DFT results

Task: estimate the HSE result for Nb5Ru(110) (P4/mmm) (9.1 Å film).
Answer: computed band gap 0.0 eV

Task: estimate the HSE12s result for AlP (P42/mnm).
Answer: computed band gap 2.5 eV
Experimentally, AlP (F-43m) has a band gap of 2.45 eV (300 K, indirect absorption edge).

Q: What does HISS give for CoPd3Ni3 (Imm2)?
A: The computed band gap is 0.0 eV.

Q: What does HISS give for VIr5(010) (Cmmm) (11.4 Å film)?
A: The computed band gap is 0.0 eV.

Task: estimate the GGA-PBEsol result for a thin (10-10)-oriented layer of Sr2Cu3Al6 (about 13 Å thick (on the ordered crystal's own axes), with Ni for the outermost Cu).
Answer: computed band gap 0.0 eV

Task: estimate the rev-vdW-DF2 result for TiAuZn2(110) (F-43m) (4.4 Å film).
Answer: computed band gap 0.0 eV

Q: What does HSE give for MgZr3Ir2NiAlGa (Pm)?
A: The computed band gap is 0.0 eV.

Q: What does DFT-LDA give for Hf4InC2As(11-20) (P-6m2) (8.3 Å film)?
A: The computed band gap is 0.0 eV.

Q: What does GGA-PBEsol give for TaMo5W3 (Imm2)?
A: The computed band gap is 0.0 eV.

Task: estimate the HSE result for Ca2CoNiO2 (I-42m).
Answer: computed band gap 0.0 eV

Q: What does GGA-PBEsol give for Ba2NiPtO6 (P3m1)?
A: The computed band gap is 0.8 eV.

Task: estimate the HSEsol result for NbPtPd4 (Cmmm).
Answer: computed band gap 0.0 eV

Task: estimate the HISS result for the (11-20) surface of In3Te2 (R-3m) (8.6 Å film).
Answer: computed band gap 0.0 eV

Q: What does r²SCAN give for the (110) surface of Y5Te (P4/mmm) (8.0 Å film)?
A: The computed band gap is 0.0 eV.

Q: What does HISS+SOC give for YAuSi(11-20) (P63mc) (4.3 Å film)?
A: The computed band gap is 0.9 eV.

Q: What does HSE give for In4GeSb2S (Fmm2)?
A: The computed band gap is 0.2 eV.

Q: What does HSE give for Pd5Ge(110) (C2/m) (8.9 Å film)?
A: The computed band gap is 0.0 eV.

Task: estimate the HSE result for the (110) surface of V4Cr5 (I4/mmm) (6.1 Å film).
Answer: computed band gap 0.0 eV

Q: What does r2SCAN+rVV10 give for the (100) surface of Ti2Co2Pd (P4/mbm) (13.5 Å film)?
A: The computed band gap is 0.0 eV.

Q: What does HSE give for Sc8SnGe3N2 (Amm2)?
A: The computed band gap is 0.0 eV.

Q: What does HSE give for CdHg5S3Se3 (Cm)?
A: The computed band gap is 0.3 eV.

Task: estimate the MVS result for Hf3NiGe2 (Pnma).
Answer: computed band gap 0.0 eV

Task: estimate the r2SCAN+SOC result for PbS2(001) (Pa-3) (10.3 Å film).
Answer: computed band gap 0.9 eV

Task: estimate the HSE result for RbNaZnS2(100) (C2/c) (10.1 Å film).
Answer: computed band gap 2.5 eV

Q: What does HSE give for Al5PAsSb3 (Imm2)?
A: The computed band gap is 1.6 eV.

Task: estimate the GGA-PBEsol result for a thin (10-10)-oriented layer of MgPd3Cu2 (about 7 Å thick ({211} on the underlying cubic axes), with Ni for the outermost Cu).
Answer: computed band gap 0.0 eV

Q: What does HSE give for a thin (11-20)-oriented layer of YCuP (about 8 Å thick (on the ordered crystal's own axes))?
A: The computed band gap is 0.0 eV.

Q: What does HISS give for the (100) surface of Rh3GeBi2 (Cmc21) (5.8 Å film)?
A: The computed band gap is 0.0 eV.

Task: estimate the r²SCAN result for the (010) surface of SrTaF7 (P21/m) (7.2 Å film).
Answer: computed band gap 6.5 eV

Task: estimate the DFT-LDA result for KCuH2(110) (C2/m) (16.6 Å film).
Answer: computed band gap 1.3 eV

Q: What does HSE06+D3(BJ) give for a 2D sheet of Sn2Se3Te (Pmn21) (1 layer)?
A: The computed band gap is 0.6 eV.

Task: estimate the HSE result for Zr6NbRh5(001) (Immm) (6.9 Å film).
Answer: computed band gap 0.0 eV